Calculated properties

| Compound | Space group | observed | Method | Remark | Highest Γ-point phonon frequency [cm-1] |
|---|---|---|---|---|---|
| AgSbP2S6 | P2_1, no. 4 | - | r2SCAN | without LO-TO splitting | 636 |
| TlGaSe2 | I4/mcm, no. 140 | - | r2SCAN+rVV10 | without LO-TO splitting | 276 |
| Sn2SeBr2 | C2/m | - | r2SCAN+rVV10 | without LO-TO splitting | 185 |
| ZrO(ClO2)2 | P4bm, no. 100 | - | r2SCAN+rVV10 | without LO-TO splitting | 895 |
| RbAsF6 | R-3, no. 148 | - | r2SCAN+rVV10 | without LO-TO splitting | 679 |
| NaSi2BO6 | P4_3, no. 78 | - | r2SCAN | without LO-TO splitting | 1197 |
| NaAlS2 | C2/c, no. 15 | - | r2SCAN+rVV10 | without LO-TO splitting | 526 |
| β-NaN3 | - | - | r2SCAN+rVV10 | without LO-TO splitting | 2200 |
| CdSb2S4 | R-3m, no. 166 | - | r2SCAN+rVV10 | without LO-TO splitting | 285 |
| RbBF4 | I-42m, no. 121 | - | r2SCAN+rVV10 | without LO-TO splitting | 1048 |
| SrIn2Cl4 | I-42d, no. 122 | - | r2SCAN+rVV10 | without LO-TO splitting | 194 |
| baddeleyite-type NbON | - | - | r2SCAN | without LO-TO splitting | 809 |
| KAlSiO4 | I-4, no. 82 | - | r2SCAN | without LO-TO splitting | 1028 |
| LiZr2N3 | Cmcm, no. 63 | - | r2SCAN | without LO-TO splitting | 764 |
| post-aragonite SrCO3 | - | SrCO3 (Pnma): highest zone-centre phonon 1546 cm⁻¹ (298 K, Raman spectroscopy) | r2SCAN | without LO-TO splitting | 1483 |
| Na2HfF6 | P-3m1, no. 164 | - | r2SCAN | without LO-TO splitting | 618 |
| parapierrotite (TlSb5S8) | - | - | r2SCAN+rVV10 | without LO-TO splitting | 346 |
| In2IBr | C2/m, no. 12 | - | r2SCAN | without LO-TO splitting | 93 |
| Cs2BiReO6 | Fm-3m, no. 225 | - | r2SCAN | without LO-TO splitting | 810 |
| Zn2TeSe | R3m, no. 160 | - | r2SCAN+rVV10 | without LO-TO splitting | 214 |
| α-Al2O3 | R-3c, no. 167 | highest zone-centre phonon 751 cm⁻¹ (corundum, ceramic, Raman backscattering) | r2SCAN | without LO-TO splitting | 758 |
| VO2(ClO2) | C2, no. 5 | - | r2SCAN | without LO-TO splitting | 1044 |
| TiO2 | P2/m, no. 10 | TiO2 (rutile, P42/mnm): highest zone-centre phonon 826 cm⁻¹ (Raman-active B2g mode) | r2SCAN | without LO-TO splitting | 887 |
| CsBrF6 | R-3 | highest zone-centre phonon 562 cm⁻¹ (powder, Raman) | r2SCAN | without LO-TO splitting | 558 |
| ZrCl4 | Imma, no. 74 | - | r2SCAN+D4 | without LO-TO splitting | 372 |
| FeRuP4 | P2_1/c, no. 14 | - | r2SCAN | without LO-TO splitting | 502 |
| NaAgAs2Te4 | R-3m, no. 166 | - | r2SCAN+rVV10 | without LO-TO splitting | 192 |
| BaCaLu2F10 | I4/mmm, no. 139 | - | r2SCAN | without LO-TO splitting | 502 |
| Ba(N3)2 | C2/m, no. 12 | - | HSE06 | without LO-TO splitting | 2218 |
| HfNI | P2_1/m, no. 11 | - | r2SCAN+D4 | without LO-TO splitting | 775 |
| sillimanite (Al2SiO5) | - | - | HSE06 | without LO-TO splitting | 1187 |
| Cs2LaI3Br2 | Cmcm, no. 63 | - | r2SCAN | without LO-TO splitting | 148 |